First-principles data

- orthorhombic BPS4 in I222: r2SCAN conduction-band effective mass 1.18 m_e
- orthorhombic GaSeCl in Pnnm: r2SCAN conduction-band effective mass 0.33 m_e
- hexagonal NaSnN in P63mc: r2SCAN+rVV10 conduction-band effective mass 0.23 m_e
- rock-salt ZnO in Fm-3m: r2SCAN conduction-band effective mass 0.22 m_e [experiment: ZnO (P63mc): electron mass 0.3 m_e]
- ScSn2SbO8 in P2: r2SCAN conduction-band effective mass 0.34 m_e
- NaAlS2 in R-3m: r2SCAN conduction-band effective mass 0.43 m_e
- LiCaAs in Pnma: r2SCAN conduction-band effective mass 0.63 m_e
- orthorhombic Ag2SrSiSe4 in I222: r2SCAN conduction-band effective mass 0.23 m_e
- monoclinic Zn6SiO8 in Cm: r2SCAN conduction-band effective mass 0.29 m_e
- rhombohedral Ba2SeS in R-3m: r2SCAN conduction-band effective mass 0.44 m_e
- LuSeBr in Pmmn: r2SCAN conduction-band effective mass 0.69 m_e
- trigonal AgAlSeS in P3m1: r2SCAN conduction-band effective mass 0.37 m_e